DFT results

1. Bi3SbSe3Te3 (Cm), +2% biaxial strain in the (001) plane: r2SCAN calculated energy gap 0.73 eV
2. Bi4SeTe5 (R-3m): optB88-vdW calculated energy gap 0.27 eV
3. tin monosulfide (SnS), 2D sheet: HSE06@PBE calculated energy gap 1.99 eV
4. CuPt-ordered InAs$_{0.5}$Sb$_{0.5}$ (R3m), +1% biaxial strain in the (10-10) plane, other dimensions held: PBEsol calculated energy gap 0.00 eV [observed: InAs0.5Sb0.5 (alloy, zinc blende, F-43m): band gap = 0.11 eV (film, 5 K, magneto-infrared transmission)]
5. MnSbS3 (R-3): optB88-vdW+U calculated energy gap 0.00 eV
6. cubic barium stannate (Pm$\bar{3}$m), started as R3m: TPSS calculated energy gap 1.00 eV [observed: band gap = 3.1 eV (perovskite)]
7. α-PbO2-type magnesium hydride: PBE calculated energy gap 3.63 eV
8. InAl$_3$P$_2$As$_2$ (Pmm2), +1.6% uniaxial strain along [100], other dimensions held: HSE06@PBE calculated energy gap 1.92 eV
9. Ge$_3$As$_5$ (R3m), at 1 GPa: rev-vdW-DF2 calculated energy gap 0.00 eV
10. silver iodide-IV: HSE06 calculated energy gap 1.96 eV [observed: AgI (P63mc): band gap = 2.8 eV]
11. In3GaO6 (R-3), R-3 order with 12% unlike pairs: r²SCAN0 calculated energy gap 4.09 eV
12. Sc$_2$InN$_3$ (P$\bar{3}$m1), +2% uniaxial strain along [0001]: PBE calculated energy gap 0.92 eV
13. Ge$_4$NBr$_4$Cl, 2D sheet: SCAN calculated energy gap 2.38 eV
14. Co$_2$Pt$_3$Si$_{10}$ (I4/mmm), at 6 GPa: PBEsol calculated energy gap 0.00 eV
15. Li$_2$PtP$_2$O$_7$ (Imma): PBE (remark: doubtful) calculated energy gap 1.05 eV
16. Ag2Cu2Al (R3m), +1.2% uniaxial strain along [0001]: BLYP calculated energy gap 0.00 eV
17. paraelectric lithium niobate (R$\bar{3}$c), +0.5% biaxial strain in the (0001) plane: PBE calculated energy gap 2.48 eV [observed: unstrained LiNbO3 (trigonal, R3c): band gap = 4.0 eV]
18. cubic perovskite barium titanate: HSE06 calculated energy gap 3.20 eV [observed: band gap = 3.41 eV (thermal gap from high-temperature equilibrium conductivity (above 600 C), conductivity minimum vs PO2)]
19. Ga$_3$AlP$_3$As (Cm), +3% biaxial strain in the (010) plane: GLLB-SC calculated energy gap 1.85 eV
20. silver diphosphide (AgP$_2$) (P2$_1$/c): LDA (VWN) calculated energy gap 0.54 eV
21. bismuth monotelluride (BiTe) (R$\bar{3}$m), +0.75% biaxial strain in the (0001) plane: PBE calculated energy gap 0.00 eV
22. lithium potassium molybdate (KLiMoO$_4$) (Cm): HSE06@PBE calculated energy gap 5.83 eV
23. Rh$_3$AgB$_4$ (Pmm2): PBE calculated energy gap 0.00 eV
24. TlAlSSe (R3m), +2.25% biaxial strain in the (0001) plane: PBE0 (remark: doubtful: the step to a band edge, which was taken from another method's bands, may not hold here) calculated energy gap 0.93 eV